Simulation summary

* LaLuNSeF (C2/m): r2SCAN+SOC volume 20 Å³/atom
* calcium tungstate (CaWO₄) (P2/c), (100) in-plane biaxial strain of +1.6%: DFT-PBEsol volume 13 Å³/atom; vs experimental value: unstrained CaWO4 (I41/a): volume = 13.03 Å³/atom (diffraction)
* Mg2AuGaS4 (I-42m): r2SCAN+rVV10+SOC volume 22 Å³/atom
* cubic double perovskite Sr₂MnWO₆ (Fm3̄m): HSE12s volume 13 Å³/atom; vs experimental value: Sr2MnWO6 (P21/c): volume = 12.92 Å³/atom (diffraction)
* BaCuSiGe₂ (I4mm): DFT-PBEsol volume 20 Å³/atom
* BaScSn (P4/nmm): mBEEF volume 34 Å³/atom
* Cu₂GeSSe₂ (Cmc2₁): DFT-r2SCAN volume 20 Å³/atom
* WCoCuAl (P4mm): PET-OMat-S (machine-learned potential) volume 13 Å³/atom
* HgZn₃S₃Te (P3m1): r2SCAN-L volume 23 Å³/atom
* Pd₂B (Pnnm), (100) in-plane biaxial strain of -2.4%: DFT-PBEsol volume 12 Å³/atom; vs experimental value: unstrained Pd2B (Pnnm): volume = 12.47 Å³/atom (diffraction)
* GaAl₂BN₄ (Pm): DFT-r2SCAN volume 9 Å³/atom
* hcp platinum: DFT (LDA) volume 15 Å³/atom; vs experimental value: Pt (Fm-3m): volume = 15.09 Å³/atom (diffraction)
* Pb₃Zn₂SeSTe₃ (Cm): DFT-r2SCAN volume 32 Å³/atom
* Na2TlInBr4 (P2/m): MACE-MPA-0 (machine-learned potential) volume 33 Å³/atom
* RbMg4Sb3 (P4/mmm), at 4 GPa: WC volume 27 Å³/atom
* bismuth oxyselenide (Bi₂O₂Se) (I4/mmm), (100) in-plane biaxial strain of +1%: DFT-HSE06 volume 19 Å³/atom; vs experimental value: unstrained Bi2O2Se (I4/mmm): volume = 18.49 Å³/atom (diffraction)
* beta-cristobalite silica (I4̄2d), (001) in-plane biaxial strain of +0.8%: BEEF-vdW volume 15 Å³/atom; vs experimental value: unstrained SiO2 (P3221): volume = 12.56 Å³/atom (diffraction)
* ZnCo₂Ga (Fm3̄m): DFT-r2SCAN volume 11 Å³/atom
* HfPtNiGa (F4̄3m): SOGGA volume 15 Å³/atom
* tantalum phosphide (TaP) (I4₁md): optB88-vdW volume 16 Å³/atom
* SrTaO₃ (Imma): DFT (LDA) volume 13 Å³/atom
* Pd4PtAg4 (I4/mmm), -2% uniaxial strain along [001]: DFT-HSE06 volume 16 Å³/atom
* aluminum niobate (AlNbO₄) (F4̄3m): MS2 volume 24 Å³/atom
* Cs₂KMoBrF₅ (I4mm), (001) in-plane biaxial strain of -3%: DFT-HSE06 volume 25 Å³/atom